With r2SCAN meta-GGA, we obtain for chalcopyrite MgSiSb2 (remark: without LO-TO splitting) a highest optical phonon frequency at Γ of 339 cm^-1.

With HSE06 hybrid DFT, we obtain for Ta5Fe (P4/mmm) (under biaxial strain of +2.4% in the (100) plane) a calculated band gap E_g of 0.00 eV.

Calculations on BiSbS3 (P21/m) with HSE06 hybrid DFT yield an average S-site bond length (first coordination sphere) of 2.862 Å.

With DFT (PBEsol), we obtain for ordered In1.5Al0.5O3 (R-3) (remark: doubtful) a hole effective mass (harmonic mean over directions) of 4.047 m_e.

Calculations on CuO (P42/mmc) (under biaxial strain of +4.5% in the (100) plane) with HSE06 hybrid DFT yield a wavenumber of the lowest-lying optical phonon at the Brillouin zone centre (negative if imaginary) of 90.99 cm^-1.

Calculations on Pt4Pd5Au3 (Cm) with DFT (PBEsol) yield a V/N of 15.3 Å3/atom.

With vdW-DF3-opt2, we obtain for wurtzite CdO (under biaxial strain of +3% in the (10-10) plane) a V/N of 16.8 Å3/atom. In experiments on unstrained CdO (Fm-3m), the volume is 12.94 Å³/atom (diffraction).

Calculations on Ba3In4O9 (R3) with r2SCAN+D3(BJ)-ATM yield a calculated direct gap E_g,dir of 2.326 eV.

With MACE-MPA-0+D3(BJ) (machine-learned potential), we obtain for SrZrP2O8 (C2/m) a V/N of 14.2 Å3/atom.

With DFT (PBEsol), we obtain for LuCoPO (P4/nmm) (under biaxial strain of -1.5% in the (001) plane) a near-Fermi-level density of states (DOS, window half-width ≈ 0.2 eV) of 0.351 states/eV per atom, a spin polarization near the Fermi level of 33.09 %, a largest atomic spin magnetic moment of 0.359 Bohr magnetons, an E_strain of 5.040 meV atom⁻¹ and an avg. in-plane stress (+ = tension) of -3.996 GPa.

With MACE-MPA-0 (machine-learned potential), we obtain for Cu3Au-type MnPt3 a wavenumber of the lowest-lying optical phonon at the Brillouin zone centre (negative if imaginary) of 113.9 cm^-1.

With TASK, we obtain for BeCdSe2 (Pmn21) a calculated band gap E_g of 2.82 eV.

Calculations on GaAlPSb (P-4m2) with r2SCAN meta-GGA yield a hole effective mass (harmonic mean over directions) of 0.193 m_e, a Hill shear modulus of 42.00 GPa, a Hill Young's modulus E_H of 104.7 GPa, an elastic tensor component C11 of 132.7 GPa and an elastic tensor component C12 of 24.02 GPa.

With r2SCAN meta-GGA, we obtain for AuCd-type MoPt a V/N of 15.1 Å3/atom.

With GW (G0W0 from r2SCAN), we obtain for GaAl2N3 (Immm) a calculated band gap E_g of 4.36 eV. In the lab, GaAl2N3 (alloy, P63mc) shows a band gap of 4.87 eV (film, optical transmittance and reflectance).

With WC, we obtain for CdInPSe (R3m) a V/N of 27.0 Å3/atom.

With r2SCAN+rVV10, we obtain for Re2GaC (R3m) a near-Fermi-level density of states (DOS, window half-width ≈ 0.2 eV) of 0.720 states/eV per atom and an average electron speed at the Fermi level of 3.651 10⁵ m/s.

Calculations on TaIrSi (F-43m) (-4.5% uniaxial strain along [111]) with DFT (PBEsol) yield an E_strain of 33.26 meV atom⁻¹ and a uniaxial stress (+ tensile, − compressive) of -13.67 GPa.

Calculations on CdSn2Se2Te (P3m1) (under biaxial strain of +1.5% in the (0001) plane) with HSE06 hybrid DFT yield a V/N of 27.9 Å3/atom.

Calculations on ZnLaScCd (F-43m) with HSE06 hybrid DFT yield a near-Fermi-level density of states (DOS, window half-width ≈ 0.2 eV) of 0.840 states/eV per atom and an average electron speed at the Fermi level of 3.803 10⁵ m/s.

Calculations on ordered PbSe0.6Te0.4 (Immm) (at a pressure of 1 GPa) with r2SCAN meta-GGA yield a V/N of 31.0 Å3/atom.

With rVV10, we obtain for HfTiSe2Te2 (Pm) a near-Fermi-level density of states (DOS, window half-width ≈ 0.2 eV) of 0.352 states/eV per atom.

With HSE06 hybrid DFT, we obtain for Sc5Co4Ni (P4/mmm) a V/N of 16.4 Å3/atom.

Calculations on CaY2Cu (P4/mmm) with DFT (PBEsol) yield a calculated band gap E_g of 0.00 eV.